Calculated properties

At the DFT-HSE06 level, a neutral indium vacancy in InGa$_{4}$AlAs$_{6}$ (Pm) (48-atom cell) shows a theoretical largest energy gap near the Fermi level of 0.782 eV and a theoretical HOMO-LUMO gap of 0.000 eV.

According to DFT (LDA), the (110) surface of ScNi5Al4 (P4/mmm) (4.1 Å film) (remark: doubtful: it includes the strain energy of another functional's geometry) has a surface energy of 1.9 J m⁻².

According to DFT-r2SCAN, the (100) surface of TiPd3 (I4/mmm) (9.7 Å film) has a workfunction of 4.4 eV.

At the DFT-r2SCAN level, a neutral cobalt vacancy in CrRu$_{2}$Co (P4/mmm) (32-atom cell, from the pure elements) (remark: doubtful) shows a ΔE$_{f}$ of 2.4 eV.

At the DFT-PBEsol level, the (001) surface of SnN2 (Pa-3) (7.6 Å film) shows a surface energy of 1.5 J m⁻².

According to PET-OMat-S (machine-learned potential), a neutral Ca vacancy in CaPtPdAl2 (P4/nmm) (40-atom cell, from the pure elements) has a ΔE$_{f}$ of 2.9 eV.

At the DFT-PBEsol level, Ag$_{5}$Al$_{6}$ (C2/m) shows an electronic density of states near the Fermi level (within about 0.4 eV) of 0.296 states/eV per atom.

According to PET-OMAD-S (machine-learned potential), CaSn$_{2}$S$_{3}$ (I4/mmm) has a modulus of rigidity (Hill average) of 25.19 GPa, an E$_{VRH}$ of 66.07 GPa, an elastic stiffness constant C$_{11}$ of 96.98 GPa, an elastic stiffness constant C$_{12}$ of 61.45 GPa, an elastic stiffness constant C$_{13}$ of 17.16 GPa and an elastic stiffness constant C$_{33}$ of 140.1 GPa.

At the DFT-HSE06 level, Hf2NiAsP (P63/mmc) shows an electronic density of states near the Fermi level (within about 0.2 eV) of 0.163 states/eV per atom.

According to DFT (LDA), the SrNbIr(100) surface (P4/nmm) (11.3 Å film) has a workfunction of 3.4 eV.

According to DFT-HSE06, the (100) surface of FePt2Ni8 (C2/m) (12.3 Å film) (remark: doubtful: the cells may be in different spin or electronic states, so their differences needn't come from the stated change) has a workfunction of 4.5 eV.

According to DFT-r2SCAN, a (101) film of NiAu2Zn3 (about 9 Å thick (on the ordered crystal's own axes), with Pd for the outermost Au) (remark: doubtful) has an electronic density of states near the Fermi level (within about 0.2 eV) of 0.354 states/eV per atom.

At the DFT-r2SCAN level, a neutral gallium antisite on the platinum site (site 3 of 3) in La$_{2}$YPt$_{4}$Ga$_{3}$ (C222) (30-atom cell) shows an electronic density of states near the Fermi level (within about 0.4 eV) of 0.587 states/eV per atom.

At the r2SCAN+rVV10+SOC level, InBiO2 (R-3m) shows an electronic density of states near the Fermi level (within about 0.4 eV) of 0.135 states/eV per atom.

At the HSE06+D3(BJ) level, Cr substituting for Se (site 1 of 2) in gamma-GaSe (R3m) (1 in 14) shows a theoretical largest energy gap near the Fermi level of 0.515 eV, a theoretical HOMO-LUMO gap of 0.000 eV, a total spin moment m$_{s}$ of the cell of 4 μ_B and a max. atomic spin moment m$_{s}$ of 3.992 μ_B. In experiments on undoped GaSe (R3m), the band gap is 2.1 eV (Photoluminescence).

At the r2SCAN+rVV10 level, CoRhF6 (R-3) shows a net spin moment of 0.5 μ_B/atom.

At the MACE-MPA-0 (machine-learned potential) level, Hf$_{2}$Ti$_{2}$C$_{3}$N (R$\bar{3}$m) shows an elastic stiffness constant C$_{44}$ of 185.4 GPa, a Hill-averaged Poisson ratio of 0.218, a polycrystalline P-wave velocity of 7.439 km/s, a transverse wave speed c$_{T}$ in a polycrystalline solid of 4.465 km/s and a θ$_{D}$ from elastic constants of 654.9 K.

According to DFT-r2SCAN, iridium on the cobalt site in ScHfRuCo (F$\bar{4}$3m) (1 in 8) (remark: doubtful: the cells may be in different spin or electronic states, so their differences needn't come from the stated change) has a lattice parameter a of 6.373 Å, a ⟨d$_{NN}$⟩ (dopant site, 8-fold coordination) of 2.784 Å and a relative change in mean atomic volume of 1.788 %.

According to DFT-HSE06, carbon on the gallium site in chalcopyrite copper gallium diselenide (1 in 8) has a theoretical largest energy gap near the Fermi level of 0.522 eV and a theoretical HOMO-LUMO gap of 0.000 eV. In experiments on undoped CuGaSe2 (chalcopyrite, I-42d), the band gap is 1.68 eV (300 K).

According to DFT-PBEsol, AgSbO$_{2}$ (P2$_{1}$/m) has a directionally averaged hole effective mass (harmonic mean) of 0.876 mₑ, a modulus of rigidity (Hill average) of 14.07 GPa, an E$_{VRH}$ of 35.95 GPa, a maximum phonon frequency at Γ (simulation cell) of 656.0 cm-1, a Hill-averaged Poisson ratio of 0.277 and a polycrystalline P-wave velocity of 2.671 km/s.

According to DFT-r2SCAN, aluminum on the silicon site (7-fold site) in Pd$_{2}$AuSi$_{4}$ (R$\bar{3}$m) (1 in 28) has an electronic density of states near the Fermi level (within about 0.4 eV) of 0.299 states/eV per atom.

According to DFT-r2SCAN, ordered In$_{0.4}$Al$_{0.6}$P (Cm) has a lattice parameter a of 13.21 Å, a b of 3.984 Å and a c of 9.772 Å.

According to DFT-r2SCAN, Pb substituting for V (6-fold site) in V3B2 (P4/mbm) (1 in 18) has a lattice parameter a of 5.758 Å, a c of 3.063 Å, a ⟨d$_{NN}$⟩ (dopant site, 6-fold coordination) of 2.464 Å and a relative change in mean atomic volume of 3.950 %.

According to DFT-r2SCAN, Ba2ZnHg3Al2Ge2 (C2) has a cell volume per atom of 24 Å³ per atom.

At the DFT-r2SCAN level, the (11-20) surface of KBiSSe (R3m) (10.4 Å film) shows an EA of 3.0 eV.

At the optPBE-vdW level, lithium on the mercury site in CdHgZn$_{2}$Se$_{4}$ (Pmm2) (1 in 4) (remark: doubtful: it includes the strain energy of another functional's geometry) shows a ΔE$_{sub}$ of -1.4 eV.

At the DFT-r2SCAN level, a neutral H interstitial in CdCrF6 (R-3) (32-atom cell) shows a maximum change in position of a host atom of 0.369 Å.

At the GAM level, the beta-tungsten diphosphide(100) surface (9.5 Å film) shows a theoretical energy band gap of 0.0 eV. When bulk WP2 (Cmc21) is measured, the band gap is 0 eV (a metal, no gap).

According to DFT-HSE06, calcium on the barium site in Ba$_{2}$Nb$_{5}$O$_{9}$ (P4/mmm) (1 in 4) has an electronic density of states near the Fermi level (within about 0.4 eV) of 0.111 states/eV per atom.

According to HISS+SOC, the PdAu$_{4}$Al(010) surface (Amm2) (8.0 Å film) has a theoretical energy band gap of 0.0 eV.

At the DFT-r2SCAN level, YHfZn2 (P4/mmm) shows a lattice parameter a of 3.395 Å and a c of 6.901 Å.

According to DFT-HSE06, a film, in (100) orientation, of MnPd$_{2}$Ga (about 8 Å thick ({110} on the underlying tetragonal axes), with Cd for the outermost Ga) has a theoretical energy band gap of 0.0 eV.